Calculated properties

| formula | space group | system | observed | theory | remark | result |
|---|---|---|---|---|---|---|
| TiHoGe | P4/nmm | - | ordered moment = 10 μB (for Ho, 2 K, neutron powder diffraction) | r2SCAN meta-GGA | - | density of states N(E) averaged over approximately EF ± 0.2 eV 0.736 states/eV per atom; near-EF spin polarization -0.60 %; maximum site-projected spin moment 4.093 μB |
| NbRbCs2OF5 | I4mm | tantalum incorporated on the niobium sublattice, 1 in 4 | - | r2SCAN meta-GGA | doubtful: a missing or small moment may come from starting with too little spin, or none | density of states N(E) averaged over approximately EF ± 0.4 eV 0.280 states/eV per atom |
| MnC2O6 | R-3 | 2D slab, 2 layers | - | HSE06 hybrid DFT | - | magnetization M 0.33 Bohr magnetons per atom |
| RhLaGe | P6_3/mmc | - | - | DFT (PBEsol) | without LO-TO splitting | highest phonon wavenumber at q = 0 (without LO–TO splitting) 238 cm^-1 |
| ZnAu3Y4(110) | P4/mmm | 7.5 Å film | - | DFT (PBEsol) | - | E_surf 1.16 J/m² |
| LaSeO3F | P21/m | (010) surface, 11.1 Å film | - | vdW-DF3-opt2 | doubtful: it includes the strain energy of another functional's geometry | E_surf 0.46 J/m² |
| Ca2SrO3(10-10) | P-3m1 | 9.0 Å film | - | TPSS | - | EA 2.16 eV |
| AlGa4N2P3(11-20) | R3m | 3.6 Å film | - | r2SCAN meta-GGA | - | EA 3.30 eV |
| scandium sesquitelluride(001) | Fddd | 18.2 Å film | - | HSE06 hybrid DFT | - | EA 4.27 eV |
| Zn7PtSr2 | C222 | gold incorporated on the zinc sublattice (site 4 of 5), 1 in 21 | - | r2SCAN meta-GGA | doubtful | energy of substitution -0.88 eV |
| CrVTaC2 | R3m | - | - | PET-OMat-S (machine-learned potential) | without LO-TO splitting | highest phonon wavenumber at q = 0 (without LO–TO splitting) 678 cm^-1 |
| RbAgBr3 | I4/m | - | - | DFT (PBEsol) | - | lattice constant a 7.490 Å; unit-cell edge length c 10.68 Å |
| La8Ge3Se5 | R-3m | - | - | DFT (PBEsol) | - | formation enthalpy -1.62 eV atom⁻¹ |
| ordered Si0.5Ge0.25Sn0.25 | I2_12_12_1 | phosphorus incorporated on the silicon sublattice (next to 2 Ge and 2 Si), 1 in 16 | - | r2SCAN meta-GGA | - | energy of substitution 0.45 eV |
| LiNbO2 | R3m | - | - | DFT-LDA | - | computed band gap 1.66 eV |
| CsRb3Tl2Cl10 | Pmm2 | - | - | HSE06 hybrid DFT | - | mean atomic volume 36.5 Å³/atom |